First-principles data

At the GGA-PBEsol level, CoAg (Pmm2) (on the lattice of CoCu) shows a near-Fermi-level density of states (DOS, window half-width ≈ 0.2 eV) of 0.993 states/eV per atom, a degree of spin polarisation around E_F of -71.85 % and a largest local magnetic moment (spin contribution) of 1.421 μ_B.

According to r²SCAN, AgLaO3 (Pm-3m) (external pressure of 10 GPa) has an a-axis lattice constant of 3.989 angstrom, a ρ of 7.714 g/cc, a mean nearest-neighbour distance of 2.160 angstrom, a shortest bond length from Ag to its first coordination sphere of 1.994 angstrom, a maximum distance from Ag to its first-shell neighbors of 1.994 angstrom and a relative change in volume ΔV/V_0 of -5.189 %.

According to HSE, NaFeO2 (sodium ferrite) (R-3m) (FM spin arrangement) has a largest local magnetic moment (spin contribution) of 0.910 μ_B. Experiment gives NaFeO2 (β, Pna21) an ordered moment of 4.2 μB (for Fe, 290 K).

At the BLYP level, Sn3NbS8 (R-3m) shows a lowest Γ-point phonon frequency excluding acoustic modes (imaginary reported as negative) of -85.53 1/cm.

According to optB88-vdW, rhombohedral double perovskite TaBiBa2O6 has an effective mass of electrons of 0.47 mₑ.

According to PET-MAD-S 1.6+D3(BJ) (machine-learned potential), CdHg4S5 (R3m) has a K_0 of 58 GPa.

According to GGA-PBEsol, BaNa4S2I2 (P4/mmm) has a calculated direct gap E_g,dir of 1.863 eV.

According to GGA-PBE, V3NbO8 (Cmmm) has a near-Fermi-level density of states (DOS, window half-width ≈ 0.4 eV) of 0.453 states/eV per atom, a degree of spin polarisation around E_F of 92.54 % and a largest local magnetic moment (spin contribution) of 1.351 μ_B.

According to CHGNet 0.3.0 (machine-learned potential), beta-MoSi2 (P6222) has an isotropic shear modulus μ (Hill approximation) of 29.19 GPa, a VRH Young's modulus of 83.02 GPa, an elastic stiffness coefficient c11 of 221.7 GPa, an elastic stiffness coefficient c12 of 157.5 GPa, an elastic stiffness coefficient c13 of 149.7 GPa and an elastic stiffness coefficient c33 of 239.8 GPa. In the lab, MoSi2 (I4/mmm) shows a Young's modulus of 421.69 GPa (293 K). In the lab, MoSi2 (tetragonal, I4/mmm) shows a shear modulus of 162.9 GPa (298 K, about 95% dense, 5.966 g/cc).

At the GGA-PBE level, TeO3 (R-3c) shows a calculated energy band gap of 1.32 eV. Experiment gives it an optical gap of 3.1 eV (at an unstated temperature, by diffuse reflectance).

According to PBE0@PBE, SnHfSi2O8 (P2) (-1% (010) biaxial strain) has a calculated energy band gap of 5.88 eV.

At the LDA level, CdSn3O4 (C2/m) shows a calculated energy band gap of 0.54 eV.

At the r²SCAN level, Fe2PtPd (Pmmm) shows a net magnetic moment μ of 1.74 μB/atom.

At the rev-vdW-DF2 level, Ge4SSe2Te (Pm) (under uniaxial strain of +3% in the [001] direction) shows a strain-induced change in total energy of 2.245 meV/atom and a uniaxial stress (tension positive) of 0.989 GPa.

At the GGA-PBEsol level, In4GaAlAs6 (P3m1) (remark: without LO-TO splitting) shows a highest optical phonon frequency at Γ of 349 1/cm.

According to MACE-MPA-0+D3(BJ) (machine-learned potential), WMoS4 (C2/m) (-1% (100) biaxial strain) has an atomic volume of 17.7 Å³/atom.

According to SevenNet-l3i5 (machine-learned potential), InGa2BAs4 (Pm) (+2.4% (001) biaxial strain) has an atomic volume of 23.0 Å³/atom.

According to GGA-PBE, orthorhombic NiTiSi (under uniaxial strain of +1.5% in the [010] direction) has a near-Fermi-level density of states (DOS, window half-width ≈ 0.4 eV) of 0.582 states/eV per atom, a strain-induced change in total energy of 1.676 meV/atom and a uniaxial stress (tension positive) of 2.851 GPa.

At the r²SCAN level, MgZn3S2Se2 (P3m1) shows a lowest Γ-point phonon frequency excluding acoustic modes (imaginary reported as negative) of 45.86 1/cm.

According to GGA-PBE, Al2InAsSb2 (I-4m2) has a calculated energy band gap of 0.48 eV.

At the SevenNet-0 (machine-learned potential) level, ZnB4In (Pmmm) (remark: doubtful: it relaxed to a cell whose proportions differ from the given one's by over 8%; without LO-TO splitting) shows a highest optical phonon frequency at Γ of 910 1/cm.

At the GGA-PBE level, In2AlP2As (P3m1) shows an atomic volume of 25.4 Å³/atom.

At the GGA-PBEsol level, HfZrGe2O8 (I-4) (+1.5% biaxial strain in the (001) plane) (remark: doubtful) shows a hole eff. mass (directional harmonic avg.) of 1.198 mₑ.

According to GGA-PBE, a two-dimensional crystal of CrTe2 (chromium ditelluride) (remark: not the ground state) has a calculated energy band gap of 0.00 eV.